Calculated properties

monoclinic ordered Mg0.5Zn0.5SnO3 (Pm) by DFT (PBEsol) => calculated band gap 0.36 eV
cubic ZrOS (F-43m), on the lattice of CeOS by hybrid DFT (HSE06) => calculated band gap 2.14 eV
cubic PtKRbI6 (F-43m) by DFT (PBEsol) => shear modulus (Hill average) 5.68 GPa, Young's modulus (Hill average) 14.92 GPa, elastic constant C11 18.06 GPa, elastic constant C12 10.98 GPa, elastic constant C44 7.79 GPa
monoclinic MnSb2Se4 (C2/m), spins ferromagnetic by optB88-vdW => calculated band gap 0.21 eV [observed: MnSb2Se4 (C2/m): band gap 0.31 eV (powder, infrared diffuse reflectance)]
spinel In2ZnO4 (Fd-3m) by PET-MAD-S 1.6 (machine-learned potential) => volume 12.7 Å³ per atom
Al2PSb (P-4m2) by DFT (PBEsol) => density 3.493 g/cm³, mean distance to the nearest neighbour 2.473 Å, lattice constant a 4.109 Å, lattice constant c 5.819 Å, mean distance from the Al site to its 4 nearest neighbours 2.521 Å
Cd4SSe2Te (P3m1), -2% biaxial strain in the (0001) plane by Stillinger-Weber (force field) => volume 27.6 Å³ per atom
vacancy-ordered double perovskite SnRb2Cl6 (Fm-3m) by DFT (r2SCAN) (remark: doubtful) => hole mass (harmonic mean over directions) 1.578 m_e
monoclinic WTa3C4 (C2/c) by DFT (LDA) => energy of formation -0.46 eV per atom
hexagonal AlGa2N3 (P63mc) by HSEsol => calculated band gap 3.81 eV [observed: AlGa2N3 (alloy, P63mc): band gap 4.09 eV (film, photoluminescence peak)]
zinc-blende AlP (F-43m), +0.75% biaxial strain in the (001) plane by PET-OMAD-S (machine-learned potential) => energy relative to the unstrained cell 0.800 meV/atom, mean in-plane stress, positive in tension 0.848 GPa
WNbS3Se, 2D slab by DFT (PBEsol) => calculated band gap 0.00 eV
IrIn3 (P42/mnm) by SevenNet-0 (machine-learned potential) => energy of formation -0.19 eV per atom
In3GaN3As (P3m1), -1% biaxial strain in the (11-20) plane by SevenNet-0 (machine-learned potential) (remark: doubtful: it relaxed to a cell whose proportions differ from the given one's by over 8%) => energy relative to the unstrained cell 0.855 meV/atom, mean in-plane stress, positive in tension -0.777 GPa
LaScFe4 (F-43m), +2% uniaxial strain along [001] by DFT (PBEsol) => density 7.543 g/cm³, mean distance to the nearest neighbour 2.622 Å, shortest distance from Fe to its first shell of neighbours 2.470 Å, longest distance from Fe to its first shell of neighbours 2.538 Å, mean transverse strain -0.697 %
monoclinic ordered Ge1.5Sn1.5N4 (Pm) by DFT (PBE) => energy of formation 0.26 eV per atom
tetragonal ZrSrO3 (P4/mbm) by WC (remark: doubtful: it includes the strain energy of another functional's geometry) => energy relative to the Pm-3m structure -33.10 meV/atom
monoclinic ordered ScTa0.5Nb0.5O4 (P2) by TPSS => calculated band gap 3.80 eV
monoclinic ordered In0.5Ga0.5P0.25Sb0.25As0.5 (C2), +1% uniaxial strain along [010] by DFT (PBE) => energy relative to the unstrained cell 0.467 meV/atom, uniaxial stress, positive in tension 0.583 GPa
monoclinic ReW3S2Se6 (Pm) by DFT (PBE) (remark: doubtful: it includes the strain energy of another functional's geometry) => energy of formation -0.43 eV per atom
h-ScN (P63/mmc) by HSE03 => calculated band gap 1.25 eV [observed: ScN (Fm-3m): band gap 0.9 eV]
tetragonal AlIrRuTi (P4mm) by DFT (LDA) => volume 13.5 Å³ per atom
trigonal VNa2F6 (P-3m1) by PBE+D3(BJ) => density 3.175 g/cm³, mean distance to the nearest neighbour 1.989 Å, lattice constant a 5.370 Å, lattice constant c 4.416 Å, mean distance from the Na site to its 3 nearest neighbours 2.446 Å
trigonal Al2W3Ti3C4 (P3m1) by DFT (PBE) => energy of formation -0.53 eV per atom